r2SCAN run on Li2CuSbS4 in No. 82 finished: volume = 20.9 Å³/atom
LDA run on FePt2Ni in P4/mmm finished: magnetic moment = 1.08 μB/atom
r2SCAN run on NbGa3 in I4/mmm, +1.6% uniaxial strain along [001], other dimensions held finished: density of states within about 0.2 eV of the Fermi level = 0.144 states/eV per atom, Drude plasma energy (in the basal plane) = 2.061 eV, resistivity times mean free path, ρλ (mean over directions) = 50.69 10⁻¹⁶ Ω m², resistivity times mean free path, ρλ (in the basal plane) = 59.41 10⁻¹⁶ Ω m², resistivity times mean free path, ρλ (along c) = 39.18 10⁻¹⁶ Ω m², energy relative to the unstrained cell = 3.321 meV/atom
PBEsol run on CeIr in No. 194 finished: volume = 22.4 Å³/atom
r2SCAN+D3(BJ) run on Sc2Hf2O5Se2 in I4/mmm finished: volume = 15.9 Å³/atom
LDA run on CaMg5P4 in No. 164, (0001)-plane biaxial strain: +2.4% finished: mean electronic relative permittivity = 8.908, long-wavelength refractive index (mean over directions) = 2.985, birefringence (extraordinary less ordinary index) = 0.074
PBEsol run on SrAl2O4 (strontium monoaluminate) in No. 62 finished: volume = 10.1 Å³/atom [experimental value: SrAl2O4 (P21): volume 13.71 Å³/atom (diffraction)]
PET-OMat-S (machine-learned potential) run on Ta2GeC in P63/mmc finished: bulk modulus = 207 GPa
GFN1-xTB (tight binding) run on Ru7Al in No. 225 (remark: without LO-TO splitting) finished: highest zone-center phonon = 339 cm-1
PBEsol run on SrLa2ZrO6 in R3 finished: lattice constant a = 5.993 Å, lattice constant c = 15.13 Å, density = 5.848 g/cm³, mean distance to the nearest neighbour = 2.195 Å
HSE06+D3 run on GaBr2I in No. 12, at a pressure of 1 GPa finished: lowest optical phonon at the zone centre (negative if imaginary) = 20.42 cm⁻¹
PBEsol+U run on ZrMo2O8 (zirconium(IV) molybdate) in No. 31, +2% uniaxial deformation along [010] finished: theoretical band gap = 3.35 eV